At the PBEsol+SOC level, SnSi2 (space group I4/mmm) shows a calculated band gap of 0.00 eV.

According to PET-MAD-S 1.6 (machine-learned potential), ZrSiO4 (zirconium silicate) (space group P2/c, no. 13) (remark: without LO-TO splitting) has a highest zone-center phonon frequency of 943 cm-1. Measurements on ZrSiO4 (zircon, tetragonal, I41/amd) find a highest zone-centre phonon of 1008 cm⁻¹ (Raman spectroscopy).

At the GGA-PBEsol level, a free-standing 2D crystal of WMoS2Se2 (+1.5% equibiaxial in-plane strain) shows a mean electron effective mass of 0.39 m_e.

According to GGA-PBE, Li2VCrO4 (space group C2/m) (-3% uniaxial strain along [001]) has a volume of 8.7 Å³/atom.

At the HSE06 hybrid DFT level, Pb2ZrTiO6 (PZT 50/50) (space group Pmm2, no. 25) shows a calculated smallest direct gap of 3.696 eV.

At the r2SCAN meta-GGA level, a free-standing 2D crystal of WMoS4 (+1% in-plane uniaxial strain perpendicular to the shortest lattice vector) shows a calculated band gap of 1.68 eV.

At the BLYP level, Cd3HgTe4 (space group P-43m, no. 215) (-1% isotropic strain within the (001) plane) shows a volume of 38.8 Å³/atom.

According to MACE-MPA-0+D3(BJ) (machine-learned potential), TiF2Br2 (space group Cmmm, no. 65) (-0.8% isotropic strain within the (010) plane) has a volume of 24.8 Å³/atom.

According to r2SCAN meta-GGA, Li2SbAsO6 (space group R-3, no. 148) (R-3 site ordering, fraction of unlike pairs = 0%) has an energy relative to the R3 order of 28.15 meV/atom.

At the HSE06 hybrid DFT level, Al2PAs (space group P-4m2, no. 115) shows a calculated smallest direct gap of 2.155 eV.

According to PET-OMAD-S (machine-learned potential), Au4InGe (space group R3) (remark: without LO-TO splitting) has a highest zone-center phonon frequency of 158 cm-1.

According to WC, NbMo4 (space group Fmmm, no. 69) has a lowest optical phonon at the zone centre (negative if imaginary) of 88.86 cm⁻¹.

At the GGA-PBEsol level, α-germanium telluride (+0.8% isotropic strain within the (0001) plane) (remark: without LO-TO splitting) shows a highest zone-center phonon frequency of 119 cm-1. Experiment gives unstrained GeTe (rhombohedral, R3m) a highest zone-centre phonon of 122 cm⁻¹ (A1 mode, Raman).

According to GGA-PBEsol, Sc2TaVO8 (space group I-4, no. 82) (-1% isotropic strain within the (001) plane) has a mean electron effective mass of 3.21 m_e.

According to GGA-PBEsol, InGa2AlSb4 (space group Pmm2) (remark: without LO-TO splitting) has a highest zone-center phonon frequency of 320 cm-1.

According to GGA-PBEsol, Tl3CeF6 (space group Fm-3m, no. 225) (under 1.5 GPa) has a density of states within about 0.2 eV of the Fermi level of 0.472 states/eV per atom, a spin polarisation near the Fermi level of 61.28 % and a largest spin moment on one atom of 0.639 μB.

According to revPBE, TiO2 (titanium dioxide) (space group P3121, no. 152) has an energy relative to the P6222 structure of -0.02 meV/atom.

At the PET-OMat-S (machine-learned potential) level, Na2Mn2AsSb (space group P4mm, no. 99) (-1.5% isotropic strain within the (001) plane) (remark: doubtful: it relaxed to a cell whose proportions differ from the given one's by over 8%) shows a volume of 20.0 Å³/atom.

According to PBE+D4, In4AlGaN6 (space group Cm, no. 8) has a hole mass (harmonic mean over directions) of 0.195 m_e.

At the optB88-vdW level, SnCdZn2O4 (space group Pm) shows a hole mass (harmonic mean over directions) of 1.400 m_e.

At the GGA-PBEsol level, LiMn4O8 (space group R-3m) (+1% uniaxial strain along [0001]) shows a mean transverse strain of -0.040 %.

At the MACE-MPA-0 (machine-learned potential) level, PtS2 (platinum disulfide) (space group P63/mmc, no. 194) (remark: doubtful: it includes the strain energy of another functional's geometry) shows a formation energy of 0.17 eV/atom. In experiments on PtS2 (P-3m1), the formation enthalpy is -26 kcal/mol (298 K).

According to r2SCAN meta-GGA, Cd3NiCr8O16 (space group Cm, no. 8) has a net magnetic moment of 0.07 μB/atom.

According to PET-OMat-S (machine-learned potential), zinc-blende cadmium sulfide (space group F-43m, no. 216) has a shear modulus (Hill average) of 18.35 GPa, a Young's modulus (Hill average) of 49.40 GPa, an elastic constant C11 of 67.61 GPa, an elastic constant C12 of 46.46 GPa, an elastic constant C44 of 26.53 GPa and a Poisson's ratio (Hill average) of 0.346. Experimentally, CdS (P63mc) has a shear modulus of 15 GPa, a Young's modulus of 41 GPa (polycrystal, 298 K) and a Poisson's ratio of 0.38.

According to MACE-MPA-0 (machine-learned potential), SnWO5 (space group Pmm2, no. 25) (under 8 GPa) has a volume of 13.9 Å³/atom.

According to PET-OMat-S (machine-learned potential), Hg3SnS2Te2 (space group P4/mmm, no. 123) has a shear modulus (Hill average) of 15.42 GPa, a Young's modulus (Hill average) of 41.77 GPa, an elastic constant C11 of 80.43 GPa, an elastic constant C12 of 38.13 GPa, an elastic constant C13 of 40.74 GPa and an elastic constant C33 of 47.47 GPa.

According to MACE-MPA-0 (machine-learned potential), Mn2CoPdGe2 (space group P-6m2, no. 187) has a bulk modulus of 131 GPa.

At the DFT-LDA level, MgSnGe2O4 (space group I4mm) shows a mean electron effective mass of 0.63 m_e.

According to GGA-PBE, RuCuAl4 (space group P4/mmm) (+0.75% biaxial strain in the (110) plane) has a volume of 17.2 Å³/atom.

According to PET-MAD-S 1.6 (machine-learned potential), Al5GaP6 (space group P31m, no. 157) (remark: without LO-TO splitting) has a highest zone-center phonon frequency of 436 cm-1.

According to r2SCAN meta-GGA, argutite (germanium dioxide) (+2.4% isotropic strain within the (001) plane) (remark: without LO-TO splitting) has a highest zone-center phonon frequency of 812 cm-1. Measurements on unstrained GeO2 (rutile-type, P42/mnm) find a highest zone-centre phonon of 873 cm⁻¹ (300 K, micro-Raman spectroscopy).

At the PET-MAD-S 1.6 (machine-learned potential) level, La3PbC (space group Pm-3m, no. 221) shows a bulk modulus of 65 GPa.